DFT results

Sc6HfZr [Pmm2, orthorhombic] | MACE-MPA-0 (machine-learned potential) | formation energy per atom: 0.00 eV per atom
Cd2OTe [I-42d, tetragonal], biaxially strained by +0.75% in the (100) plane | r²SCAN | c-axis lattice parameter: 11.46 Å | ρ: 6.360 g/cc | ⟨dNN⟩: 2.384 Å | shortest Cd–neighbor distance in the first coordination shell: 2.230 Å | maximum distance from Cd to its first-shell neighbors: 2.234 Å | (100) out-of-plane strain: -1.212 %
C7H5NO5 [P-1, triclinic], biaxially strained by +0.8% in the (100) plane | rVV10 | hole effective mass (harmonic mean over directions): 2.781 m_0 | strain-induced change in total energy: 0.094 meV atom⁻¹ | average in-plane normal stress (+ tensile, − compressive): 0.203 GPa
GeAsS3 [C2/m] | r2SCAN+rVV10 (remark: doubtful) | conduction-band effective mass: 0.55 m_0
W2Ta3Ni [P4/mmm, tetragonal] | PBEsol | volume: 15.7 Å³/atom
MgCd2Hg2Se5 [C2221] | PET-MAD-S 1.6 (machine-learned potential) | formation energy per atom: -0.70 eV per atom
Sr2LuBiO6 [C2/m, monoclinic] | MACE-MPA-0 (machine-learned potential) | Hill shear modulus: 63.34 GPa | Young's modulus (Voigt–Reuss–Hill average): 162.5 GPa | Poisson's ratio νH in the Hill approximation: 0.282 | longitudinal wave speed cL in a polycrystal: 5.362 km/s | isotropic aggregate VS: 2.952 km/s | elastic-constant Debye temperature TD: 397.5 K
Sn4GePb3 [P3m1, trigonal] | r²SCAN | ρ: 6.735 g/cc | ⟨dNN⟩: 2.820 Å | a-axis lattice constant: 4.655 Å | c-axis lattice parameter: 15.36 Å | ⟨d⟩ from the Pb site to its 4 NNs: 2.903 Å
PtMn [P4/mmm, tetragonal] | AM05 | calculated E_gap: 0.00 eV; vs lab value: band gap 0 eV (metallic, no gap)
C14H16N2S6 [P-1, triclinic], at 4 GPa | rVV10 | volume: 9.5 Å³/atom
stannite Cu2CdSnS4 [I-42m], -0.5% uniaxial strain along [100] | PBEsol | volume: 20.7 Å³/atom
GaP [R-3m], +1.5% shear strain between [11-20] and [1-100] | PBEsol | ⟨dNN⟩: 2.283 Å | shortest P–neighbor distance in the first coordination shell: 2.203 Å | maximum distance from P to its first-shell neighbors: 2.375 Å
C16H8F2N2S2 [P21/c] | PBEsol0 | calculated E_gap: 1.47 eV
ZnSc2CSn [P4/mmm, tetragonal] | WC | DOS near EF (about ±0.2 eV): 0.201 states/eV per atom
Ru2RhNi2Ga5 [R-3m], -1% uniaxial strain along [0001] | rSCAN | DOS near EF (about ±0.2 eV): 0.385 states/eV per atom
MgCo4Zn3 [P4/mmm, tetragonal] | r²SCAN | formation energy per atom: 0.06 eV per atom
Ti2Nb2CrN5 [R3m, rhombohedral] | PBEsol | DOS near EF (about ±0.4 eV): 0.449 states/eV per atom | spin polarization near the Fermi level: 3.97 % | maximum local spin moment: 2.053 Bohr magnetons | E − E(R-3m order, 29% unlike pairs): 7.419 meV atom⁻¹
In3PAs2 [P-3m1, trigonal] | PET-OMat-S (machine-learned potential) (remark: without LO-TO splitting) | highest optical phonon frequency at Γ: 171 1/cm
Sc2Co4SnGe [P4/nmm, tetragonal] | r²SCAN | DOS near EF (about ±0.4 eV): 0.481 states/eV per atom | spin polarization near the Fermi level: 20.24 % | Hill shear modulus: 84.62 GPa | Young's modulus (Voigt–Reuss–Hill average): 214.1 GPa | elastic tensor component C11: 270.0 GPa | elastic tensor component C12: 78.35 GPa
FeNiCu2 [I-4m2] | LDA | magnetic moment: 0.81 μ_B/atom
Sc2Bi2TeSe [P4mm], -1% biaxial strain in the (100) plane | HSE03 | DOS near EF (about ±0.2 eV): 0.109 states/eV per atom | strain-induced change in total energy: 1.576 meV atom⁻¹ | average in-plane normal stress (+ tensile, − compressive): -0.976 GPa
Ti3Sn [Cmcm], -1.5% biaxial strain in the (001) plane | HSE06 | volume: 17.2 Å³/atom
Pt6AlIn [I4/mmm] | SG4 | volume: 15.2 Å³/atom
Hg2Cd3S4Te [R3m] | LDA | calculated E_gap: 0.00 eV